HSE06 run on Ga2ZnSe3S in Cm, no. 8 finished: computed Eg = 2.18 eV
PBEsol run on CrVO2 in R-3m, no. 166 (remark: not the ground state; without LO-TO splitting) finished: maximum zone-center phonon frequency (no LO-TO splitting) = 638 cm⁻¹
HISS run on InPb2O3F in P4/nmm, no. 129 finished: electron effective mass = 0.50 m_e
PBEsol run on In2GaNSb2 in P3m1 (remark: doubtful) finished: phonon-limited in-plane resistivity ρab at 300 K = 89.99 μΩ·cm, phonon-induced electrical resistivity in the c direction at 300 K = 239.4 μΩ·cm, electron-phonon coupling strength λ = 0.463, electron mean free path (EMFP) at 300 K = 4.843 nm
HSE06 run on ZnSnSb2 in I-42d finished: volume = 31.7 Å^3/atom
PET-MAD-S 1.6 (machine-learned potential) run on InScY2N4 in Cmmm, no. 65 finished: polycrystalline shear modulus in the Voigt-Reuss-Hill approximation = 108.3 GPa, Young's modulus (Voigt–Reuss–Hill average) = 267.3 GPa, ν_VRH = 0.234, longitudinal sound velocity vl (polycrystalline) = 7.165 km/s, aggregate shear-wave velocity VS = 4.223 km/s, ΘD (elastic) = 585.9 K
MACE-MPA-0 (machine-learned potential) run on CdZn3Pd3Ba3Si2 in Cm, no. 8 finished: incompressibility = 41 GPa
PET-MAD-S 1.6 (machine-learned potential) run on Zn3CdSeTe2S in Pm, no. 6 finished: polycrystalline shear modulus in the Voigt-Reuss-Hill approximation = 22.57 GPa, Young's modulus (Voigt–Reuss–Hill average) = 59.08 GPa, highest zone-center phonon frequency of the computed cell = 266.8 cm⁻¹, energy of mixing ΔE_mix (reference states: CdZn3SeTe3 and CdZn3SeS3, both in space group Amm2) = 23.96 meV per atom, ν_VRH = 0.309, longitudinal sound velocity vl (polycrystalline) = 3.909 km/s
PBEsol run on rhombohedral AlBiO3 in R3c, no. 161 (remark: without LO-TO splitting) finished: maximum zone-center phonon frequency (no LO-TO splitting) = 718 cm⁻¹
PBEsol run on V2TiTa3C6 in P3m1, no. 156 finished: volume = 10.1 Å^3/atom
LDA run on Cu4Pd in I4/m, no. 87, +2.25% strain applied along the [001] axis finished: volume = 11.7 Å^3/atom; vs lab value: unstrained Cu4Pd (P42/m): volume 12.44 Å³/atom (diffraction)
rev-vdW-DF2 run on Pt4Ru2Sc5Zr in I4/mmm, no. 139 (remark: doubtful: it includes the strain energy of another functional's geometry) finished: E_f = -1.01 eV atom⁻¹
PBEsol run on Pd2BaSi in R-3m, no. 166 (remark: doubtful) finished: intraband plasma energy for polarisation parallel to the c axis = 2.081 eV
r²SCAN run on RuO2 in P42/mnm, +3% biaxial strain in the (110) plane finished: unit-cell parameter a = 4.518 angstrom, lattice parameter c = 3.199 angstrom, density = 6.773 g/cm^3, mean distance to the closest neighbouring atom = 1.960 angstrom, shortest O–X distance (X in the first shell) = 1.922 angstrom, longest O–neighbour distance in the first coordination sphere = 2.040 angstrom; vs lab value: unstrained RuO2 (rutile, P42/mnm): density 6.97 g/cm³; unstrained RuO2 (tetragonal, P42/mnm): a = 4.51, c = 3.11 Å
r²SCAN run on α-V2Zn2O7 finished: lowest zone-centre optic mode frequency (negative when imaginary) = 73.58 cm⁻¹, average high-frequency dielectric constant = 4.148, orientationally averaged refractive index in the long-wavelength limit = 2.037
PBEsol run on Ti3Ru in Fm-3m (remark: without LO-TO splitting) finished: maximum zone-center phonon frequency (no LO-TO splitting) = 227 cm⁻¹
PBEsol run on AlTe in Fm-3m, no. 225 (remark: without LO-TO splitting) finished: maximum zone-center phonon frequency (no LO-TO splitting) = 151 cm⁻¹
LDA run on AlZnCa4 in P4/mmm, no. 123 finished: E_f = -0.18 eV atom⁻¹
HSE06 run on ZnK2GeCl6 in R3, no. 146 (remark: doubtful: two programs disagree under PBEsol) finished: volume = 34.1 Å^3/atom
PBEsol run on Mo2TiCN2 in P3m1, no. 156 finished: lowest zone-centre optic mode frequency (negative when imaginary) = 161.7 cm⁻¹
SG4 run on ordered K0.5Li2.5Bi in P3m1, no. 156 finished: volume = 25.5 Å^3/atom
WC run on θ-MnN, +1.6% isotropic strain within the (001) plane finished: net magnetization = 0.00 μ_B/atom
r²SCAN run on ZrLa2MgO6 in C2/m, no. 12 finished: E_f = -3.59 eV atom⁻¹
PET-MAD-S 1.6 (machine-learned potential) run on SnMgAs2 in Pna2_1, no. 33 finished: polycrystalline shear modulus in the Voigt-Reuss-Hill approximation = 21.56 GPa, Young's modulus (Voigt–Reuss–Hill average) = 56.80 GPa, ν_VRH = 0.317, longitudinal sound velocity vl (polycrystalline) = 4.292 km/s, aggregate shear-wave velocity VS = 2.222 km/s, ΘD (elastic) = 244.3 K